Calculations on AuAg [P-6m2, No. 187] with revPBE yield a volume per atom of 18.6 Å³ per atom. Calculations on B2NP [Pmm2, No. 25] (pressurized to 1 GPa) with PBE+D3(BJ) yield a volume per atom of 11.6 Å³ per atom. Calculations on IrHf2NbO8 [Cmm2, No. 35] with LDA yield a volume per atom of 11.6 Å³ per atom. Measurements on Sb (Pm-3m) find a volume of 31.55 Å³/atom (diffraction). With r2SCAN+rVV10, we obtain for Sb [Pm-3m, No. 221] a volume per atom of 29.1 Å³ per atom.